Compound	Symmetry	Case	Method	Remark	Result	experimental value
trigonal Sn5Ag9	#156	-	PET-OMAD-S (machine-learned potential)	without LO-TO splitting	ω_max(Γ) 170 cm⁻¹	-
monoclinic Sn2Cu3Ni3	#6	uniaxial strain ε = -2% along [100]	r²SCAN	-	average DOS within approximately ±0.2 eV of the Fermi level 0.446 states/eV per atom; total energy per atom referenced to zero strain 1.453 meV per atom; stress along the uniaxial loading direction (positive for tension) -1.861 GPa	-
orthorhombic ReW	#65	-	r²SCAN	-	V/N 15.2 Å³ per atom	-
tetragonal PbPd2Sc2	#127	-	PBEsol	-	mass density 8.897 g/cm³; nearest-neighbor distance averaged over all atoms 2.797 Å; cell parameter a 7.605 Å; lattice parameter c 3.292 Å; ⟨d⟩ from the Sc site to its 6 NNs 2.782 Å	-
SiO2	P6322	at 6 GPa	PBE	-	relative change in volume ΔV/V_0 -12.57 %	-
monoclinic NiCoSi4	#12	-3% isotropic strain within the (010) plane	PBE	doubtful	total energy per atom referenced to zero strain 25.27 meV per atom	-
monoclinic ordered In0.5Ga0.25Al0.25Sb	#8	-	PBE	-	V/N 33.2 Å³ per atom	-
tetragonal FePt2Co	#119	-	WC	-	net magnetic moment μ 1.35 μB/atom	-
monoclinic ordered GeS0.5Se0.5	#14	-	rev-vdW-DF2	-	heat of formation -0.32 eV/atom	-
rhombohedral HfTiCN	#160	uniaxial strain ε = -1% along [11-20]	PET-MAD-S 1.6 (machine-learned potential)	-	total energy per atom referenced to zero strain 1.543 meV per atom; stress along the uniaxial loading direction (positive for tension) -4.330 GPa	-
trigonal SnP	#164	-	PET-MAD-S 1.6 (machine-learned potential)	-	V/N 25.5 Å³ per atom	-
Sr2GaTaO6	I4/m	+1% biaxial strain in the (001) plane	HSE06@PBE	-	computed band gap E_g 5.89 eV	-
MnSe	R-3m	+1% biaxial strain in the (11-20) plane	PBEsol	-	net magnetic moment μ 0.00 μB/atom	-
rhombohedral ordered LiTa0.5Nb0.5O3	#148	P = 8 GPa	PBEsol	-	V/N 10.2 Å³ per atom	-
orthorhombic Sn2ScSrSi2	#38	-1% isotropic strain within the (001) plane	revTPSS	-	computed band gap E_g 0.00 eV	-
tetragonal AlAsO4	#82	-	PET-OMAD-S (machine-learned potential)	-	V/N 16.5 Å³ per atom	AlAsO4 (P3121): volume 13.66 Å³/atom (diffraction)